Simulation summary

r²SCAN run on Pt-In-Al compound Pt8In2Al (P4/mmm) finished: cell volume per atom = 16.2 Å3/atom
GGA-PBE run on SbOF (Pnma) finished: cell volume per atom = 18.9 Å3/atom; vs observed: volume 16.62 Å³/atom (diffraction)
GGA-PBE run on PdZrF6 (palladium zirconium fluoride) (R-3) finished: cell volume per atom = 18.0 Å3/atom
r²SCAN run on InSbO4 (I41md) finished: cell volume per atom = 12.3 Å3/atom
r²SCAN run on CePt2Al3 (P6/mmm) finished: cell volume per atom = 18.1 Å3/atom
r2SCAN+U run on Ac4NiMn3O12 (R-3) finished: cell volume per atom = 12.4 Å3/atom
r²SCAN run on Lu2FeAlO6 (lutetium iron aluminum oxide) (P21/c) finished: cell volume per atom = 10.4 Å3/atom
r2SCAN+rVV10 run on Tl2PdI2Cl4 (I4/mmm) finished: cell volume per atom = 29.1 Å3/atom
r²SCAN run on ZnK3P2H (Cm) finished: cell volume per atom = 29.9 Å3/atom
GGA-PBE run on BeB2O4 (I-42d) finished: cell volume per atom = 6.7 Å3/atom
r2SCANh run on VO2(M1) (P21/c) finished: cell volume per atom = 9.8 Å3/atom; vs observed: volume 9.79 Å³/atom (diffraction)
r²SCAN run on BaYO4B (P-6m2) finished: cell volume per atom = 14.3 Å3/atom
r2SCAN+U run on FeCrO4H2 (Pm) finished: cell volume per atom = 8.1 Å3/atom
GGA-PBEsol run on Ti-Nb compound Ti4Nb9 (I4/m) finished: cell volume per atom = 17.2 Å3/atom
r²SCAN run on EuAu (Pnma) finished: cell volume per atom = 27.1 Å3/atom
r²SCAN run on AlSiCN (Pmc21) finished: cell volume per atom = 10.4 Å3/atom
r²SCAN run on Fe2S3 (Imm2) finished: cell volume per atom = 21.3 Å3/atom
r2SCAN+rVV10 run on VO2H2 (P-3m1) finished: cell volume per atom = 8.0 Å3/atom
r²SCAN run on LiMnS2 (lithium manganese sulfide) (I-42d) finished: cell volume per atom = 20.4 Å3/atom
r2SCAN+U run on Cu2MnO3 (copper manganese oxide) (Cm) finished: cell volume per atom = 11.4 Å3/atom
r2SCAN+U run on LiCrTcO4 (lithium chromium technetium oxide) (Cmc21) finished: cell volume per atom = 10.2 Å3/atom
r²SCAN run on Ni3PtB (Pm-3m) finished: cell volume per atom = 11.0 Å3/atom
r2SCAN+rVV10 run on SnRb2Br5Cl (I4mm) finished: cell volume per atom = 32.2 Å3/atom
r2SCAN+rVV10 run on K2NiCl6 (R-3m) finished: cell volume per atom = 23.6 Å3/atom
r²SCAN run on Mg-In compound MgIn (R-3m) finished: cell volume per atom = 23.3 Å3/atom; vs observed: MgIn (P4/mmm): volume 23.03 Å³/atom (diffraction)
r²SCAN run on Mn2Ir2Al (P4/mmm) finished: cell volume per atom = 13.8 Å3/atom
GGA-PBE run on Fe2WGe (iron tungsten germanide) (Fm-3m) finished: cell volume per atom = 12.7 Å3/atom
r2SCAN+D4 run on YGaTe2 (yttrium gallium telluride) (R-3m) finished: cell volume per atom = 30.8 Å3/atom
r²SCAN run on RbPdCrF6 (rubidium palladium chromium fluoride) (Imma) finished: cell volume per atom = 15.7 Å3/atom
r²SCAN run on In17Mo4S32 (indium molybdenum sulfide) (Cmm2) finished: cell volume per atom = 22.1 Å3/atom
r2SCAN+rVV10 run on AcBr3 (P63/m) finished: cell volume per atom = 33.3 Å3/atom; vs observed: volume 33.06 Å³/atom (diffraction)
r²SCAN run on Hf2GeSi (P-4m2), no spin finished: cell volume per atom = 27.7 Å3/atom